Computed values

According to LDA, PtCd2Zn [#123] (-1% [001] uniaxial strain) has a D(E) averaged from about 0.2 eV below to about 0.2 eV above EF of 0.335 states/eV per atom, a mean Fermi speed of 9.723 10⁵ m/s and a uniaxial stress (+ tensile, − compressive) of -0.627 GPa.

At the revPBE level, antiperovskite Sc3AlC [#221] (remark: doubtful) shows a D(E) averaged from about 0.2 eV below to about 0.2 eV above EF of 0.196 states/eV per atom.

According to PBE, Sr2RuNbO6 [#123] (+1% [001] uniaxial strain) has a D(E) averaged from about 0.2 eV below to about 0.2 eV above EF of 0.301 states/eV per atom, a spin polarization near EF of -6.58 % and a highest spin magnetic moment among all atomic sites of 0.460 Bohr magnetons.

According to PBEsol, RuPdGe [#129] (+3% (001) biaxial strain) has a D(E) averaged from about 0.2 eV below to about 0.2 eV above EF of 1.289 states/eV per atom and a highest spin magnetic moment among all atomic sites of 0.000 Bohr magnetons.

According to revTPSS, Ta2Rh [#140] (using the Zr2Rh cell parameters) has a D(E) averaged from about 0.2 eV below to about 0.2 eV above EF of 1.023 states/eV per atom.

According to PBEsol, EuSnSb2 [#156] (remark: doubtful) has a D(E) averaged from about 0.2 eV below to about 0.2 eV above EF of 1.414 states/eV per atom and a spin polarization near EF of 75.57 %.

At the PBEsol level, B20 RhSn (+1% [110] uniaxial strain) (remark: doubtful) shows a D(E) averaged from about 0.2 eV below to about 0.2 eV above EF of 0.252 states/eV per atom.

According to PBEsol, NbSi4C5 [P3m1] has a D(E) averaged from about 0.2 eV below to about 0.2 eV above EF of 0.236 states/eV per atom.

At the PBE level, NaNiSe2 [#15] (-1% (001) biaxial strain) shows a D(E) averaged from about 0.2 eV below to about 0.2 eV above EF of 0.736 states/eV per atom, an energy relative to the unstrained structure of 0.732 meV atom⁻¹ and a mean in-plane stress (negative in compression) of -0.570 GPa.

At the PBEsol level, IrRhCo2 [#8] shows a D(E) averaged from about 0.2 eV below to about 0.2 eV above EF of 1.439 states/eV per atom, a mean Fermi speed of 3.063 10⁵ m/s, a spin polarization near EF of -3.58 % and a highest spin magnetic moment among all atomic sites of 1.183 Bohr magnetons.

According to PBE, Ti4WCN4 [#44] has a D(E) averaged from about 0.2 eV below to about 0.2 eV above EF of 0.451 states/eV per atom.

As measured, CoFe (Pm-3m) has an ordered moment of 2.9 μB (for Fe). At the r2SCAN level, CsCl-type CoFe shows a D(E) averaged from about 0.2 eV below to about 0.2 eV above EF of 0.348 states/eV per atom, a mean Fermi speed of 6.594 10⁵ m/s, a spin polarization near EF of -27.47 % and a highest spin magnetic moment among all atomic sites of 3.037 Bohr magnetons.

At the r²SCAN+D3(BJ) level, AgGaSSe [R3m] shows a D(E) averaged from about 0.2 eV below to about 0.2 eV above EF of 0.813 states/eV per atom and a mean Fermi speed of 3.591 10⁵ m/s.

At the MS2 level, LiZr2S4 [#12] (-3.6% (100) biaxial strain, out-of-plane dimension fixed) shows a D(E) averaged from about 0.2 eV below to about 0.2 eV above EF of 0.281 states/eV per atom.

According to rSCAN, VWN2 [#123] (using the TiWN2 cell parameters) has a D(E) averaged from about 0.2 eV below to about 0.2 eV above EF of 0.622 states/eV per atom, a mean Fermi speed of 3.740 10⁵ m/s, a spin polarization near EF of 8.77 % and a highest spin magnetic moment among all atomic sites of 1.894 Bohr magnetons.

According to PBE, CrMoN2 [#164] (remark: doubtful) has a D(E) averaged from about 0.2 eV below to about 0.2 eV above EF of 0.689 states/eV per atom and a mean Fermi speed of 4.320 10⁵ m/s.

According to PBE, Zr4CN3 [#166] has a D(E) averaged from about 0.2 eV below to about 0.2 eV above EF of 0.297 states/eV per atom.

At the TPSS level, Pb2Ge5C [#156] shows a D(E) averaged from about 0.2 eV below to about 0.2 eV above EF of 0.290 states/eV per atom.

In the lab, unstrained MnSi (cubic B20, P213) shows an ordered moment of 0.4 μB (for Mn, helimagnetic ordered state). According to PW91, B20 MnSi [#198] (+1.6% [111] uniaxial strain) has a D(E) averaged from about 0.2 eV below to about 0.2 eV above EF of 0.621 states/eV per atom, a spin polarization near EF of -47.23 % and a highest spin magnetic moment among all atomic sites of 1.021 Bohr magnetons.

At the LAK level, ZrMoN2 [#164] shows a D(E) averaged from about 0.2 eV below to about 0.2 eV above EF of 0.303 states/eV per atom.

At the PBEsol level, NiAl [R-3m] (-0.8% biaxial strain in the (0001) plane) shows a D(E) averaged from about 0.2 eV below to about 0.2 eV above EF of 0.415 states/eV per atom and a mean Fermi speed of 6.138 10⁵ m/s.

According to PBE, BeGeCTe [#24] (+3% (010) biaxial strain) has a D(E) averaged from about 0.2 eV below to about 0.2 eV above EF of 0.199 states/eV per atom.

According to WC, Hf2NbN3 [Immm] has a D(E) averaged from about 0.2 eV below to about 0.2 eV above EF of 0.315 states/eV per atom.

According to PBE, InGa2Sb2As [P3m1] (-0.5% biaxial strain in the (11-20) plane) has a D(E) averaged from about 0.2 eV below to about 0.2 eV above EF of 0.067 states/eV per atom.

According to r2SCAN, NaTlZn2H6 [#123] (at 5 GPa) has a D(E) averaged from about 0.2 eV below to about 0.2 eV above EF of 0.060 states/eV per atom.

In experiments on unstrained KMnP (P4/nmm), the ordered moment is 3.96 μB (powder, for Mn, 12 K, neutron diffraction). At the PBE level, KMnP [#129] (+1.5% (001) biaxial strain) (remark: not the ground state) shows a D(E) averaged from about 0.2 eV below to about 0.2 eV above EF of 0.805 states/eV per atom, a spin polarization near EF of -50.63 %, a highest spin magnetic moment among all atomic sites of 1.733 Bohr magnetons, an energy relative to the unstrained structure of 3.040 meV atom⁻¹ and a mean in-plane stress (negative in compression) of 1.134 GPa.

According to PBEsol, Mg2Cu3O5 [#119] (at 12 GPa) has a D(E) averaged from about 0.2 eV below to about 0.2 eV above EF of 0.683 states/eV per atom.

According to LDA, ordered Ga0.25Al0.75Sb [#25] (remark: doubtful: the k-mesh, or the interpolation on it, may be too coarse) has a D(E) averaged from about 0.2 eV below to about 0.2 eV above EF of 0.592 states/eV per atom.

At the PBE level, MnPtNi2 [#25] (-2.4% (010) biaxial strain, out-of-plane dimension fixed) shows a D(E) averaged from about 0.2 eV below to about 0.2 eV above EF of 0.911 states/eV per atom, a spin polarization near EF of 7.87 %, a highest spin magnetic moment among all atomic sites of 3.298 Bohr magnetons, an energy relative to the unstrained structure of 20.02 meV atom⁻¹ and a mean in-plane stress (negative in compression) of -11.17 GPa.

Experimentally, Pd (Fm-3m) has a shear modulus of 44 GPa (fcc), a Young's modulus of 115 GPa (fcc, 293 K, static), a C11 of 234 GPa and a C12 of 176.1 GPa (fcc, 0 K). At the PBEsol level, Pd shows a D(E) averaged from about 0.2 eV below to about 0.2 eV above EF of 2.122 states/eV per atom, a mean Fermi speed of 2.970 10⁵ m/s, a Hill shear modulus of 53.89 GPa, a Hill Young's modulus EH of 148.7 GPa, a C11 of 247.0 GPa and a C12 of 184.7 GPa.

According to PBE, V4NbC5 [#139] (using the Ta4NbC5 cell parameters) has a D(E) averaged from about 0.2 eV below to about 0.2 eV above EF of 0.744 states/eV per atom.

According to PBEsol, Mo3Fe3GaGe [#6] (using the Mo3Fe3SnGe cell parameters) has a D(E) averaged from about 0.2 eV below to about 0.2 eV above EF of 0.684 states/eV per atom, a spin polarization near EF of -3.13 % and a highest spin magnetic moment among all atomic sites of 2.348 Bohr magnetons.